When unstrained SiO2 (P3221) is measured, the volume is 12.58 Å³/atom (298 K, diffraction). PBEsol predicts that SiO2 (P6322) (-2.4% uniaxial strain along [0001]) has a volume of 15.9 Å^3/atom.
r2SCAN gives MnCo7 (P-6m2) (remark: doubtful) a volume of 11.1 Å^3/atom.